DFT results

With r2SCAN+SOC, we obtain for ScAgSeTe (space group R-3m) (at 1.5 GPa) a volume per atom of 24.3 Å^3/atom.
With DFT (r2SCAN), we obtain for Cu3Nb2O8 (space group P-1) (remark: not the ground state) a volume per atom of 11.5 Å^3/atom.
Calculations on As4Se3Te3 (space group Cm) with PET-OMat-S+D3(BJ) (machine-learned potential) yield a volume per atom of 25.0 Å^3/atom.
Calculations on 1T-PtS2 (under an applied pressure of 4.5 GPa) with r2SCAN+D3(BJ) yield a volume per atom of 16.6 Å^3/atom. Experimentally, PtS2 (P-3m1) at ambient pressure has a volume of 18.26 Å³/atom (diffraction).
Calculations on r-BN (space group R3m) (+2% biaxial strain in the (0001) plane) with r2SCAN+rVV10 yield a volume per atom of 9.1 Å^3/atom. Experimentally, unstrained BN (F-43m) has a volume of 5.91 Å³/atom (diffraction).
With DFT (PBEsol), we obtain for Ge4S2SeTe (space group Cm) (under an applied pressure of 1 GPa) a volume per atom of 21.3 Å^3/atom.
Calculations on Rb2LiRhF6 (space group Fm-3m) with MS1 yield a volume per atom of 14.3 Å^3/atom.
Calculations on Zr2CuP (space group Amm2) with AM05 yield a volume per atom of 16.6 Å^3/atom.
Calculations on NaLaVO4 (space group P4/nmm) with DFT (PBEsol) (remark: not the ground state) yield a volume per atom of 12.6 Å^3/atom.
Calculations on Sr2SnPbSi (space group Pm) with PBEsol+D3 yield a volume per atom of 29.4 Å^3/atom.
Calculations on MgTl2Te4 (space group R-3m) with BEEF-vdW yield a volume per atom of 38.2 Å^3/atom.
With DFT (PBEsol), we obtain for LiAuH2 (space group R-3m) (-1.5% uniaxial strain along [0001]) a volume per atom of 10.0 Å^3/atom.